Computed values

We ran r²SCAN+rVV10 on CaCuSi₂ (P6₃/mmc) and found that its volume per atom is 18.1 A^3/atom.

We ran r²SCAN on Nb₂CoSi₂ (Immm) and found that its volume per atom is 14.0 A^3/atom.

When TeOBr₂ (Pca2₁) is calculated with rVV10, the volume per atom is 25.6 A^3/atom.

When La₂Cu₃Ge (Pmm2) is calculated with r²SCAN+SOC, the volume per atom is 21.6 A^3/atom.

We ran GGA-PBEsol on ceria (cerium dioxide) (Fm3̄m) (under biaxial strain of +0.5% in the (111) plane) and found that its volume per atom is 13.2 A^3/atom. Measurements on unstrained CeO2 (Fm-3m) find a volume of 13.19 Å³/atom (295 K, diffraction).

We ran r²SCAN+D4 on Mg₄ZnTe₅ (R3m) and found that its volume per atom is 32.3 A^3/atom.

When Zr₂Cu₃Si (R3̄m) is calculated with N12 (remark: doubtful), the volume per atom is 14.9 A^3/atom.

When W₂ZnSe₄ (Fd3̄m) is calculated with GGA-PBEsol, the volume per atom is 20.4 A^3/atom.

We ran GGA-PBEsol on Mg₂Zn₃STe₄ (R3m) and found that its volume per atom is 28.1 A^3/atom.

We ran PET-OMat-S (machine-learned potential) on WRu3Al2 (P4/mmm) (+1% biaxial strain in the (100) plane) and found that its volume per atom is 14.2 A^3/atom.

When Nb6VAl (Cmmm) is calculated with HSE06, the volume per atom is 17.0 A^3/atom.

We ran GGA-PBEsol on barium aluminum tantalate (P4/mmm) and found that its volume per atom is 12.7 A^3/atom.

We ran rigid-ion Morse (force field) on Sc₂ZnSnO₆ (R3) and found that its volume per atom is 11.5 A^3/atom.

We ran GGA-PBEsol on AlBAsSb (R3m) (remark: doubtful: the cell's symmetry or starting geometry may have kept it from a lower structure) and found that its volume per atom is 20.6 A^3/atom.

When Li2InAlSe4 (I-4) is calculated with PET-MAD-S 1.6 (machine-learned potential), the volume per atom is 24.8 A^3/atom.

When B₅PAsSb₃ (Imm2) (at 1 GPa) is calculated with HISS+SOC, the volume per atom is 15.3 A^3/atom.

When HfSnO₄ (I4̄m2) is calculated with PET-OMAD-S (machine-learned potential), the volume per atom is 13.9 A^3/atom.

When LaCoPoO₆ (P312) is calculated with HSE06, the volume per atom is 13.5 A^3/atom.

We ran PET-MAD-S 1.6 (machine-learned potential) on Ga3AlBP5 (R3m) and found that its volume per atom is 18.5 A^3/atom.

When Ta₃MoGeP₃ (Amm2) is calculated with r²SCAN+D3(BJ)-ATM, the volume per atom is 15.7 A^3/atom.

When Mg₂HfTiN₄ (P2/m) is calculated with PET-OMat-S (machine-learned potential), the volume per atom is 10.7 A^3/atom.

We ran GGA-PBEsol on Ga₂Al₂B₃P₇ (Imm2) and found that its volume per atom is 16.1 A^3/atom.

When Zr₃MnO (Pm3̄m) (uniaxial strain ε = -3% along [110]) is calculated with BEEF-vdW, the volume per atom is 17.5 A^3/atom.

When Zr₃CN₂ (Cm) is calculated with SOGGA11, the volume per atom is 12.5 A^3/atom.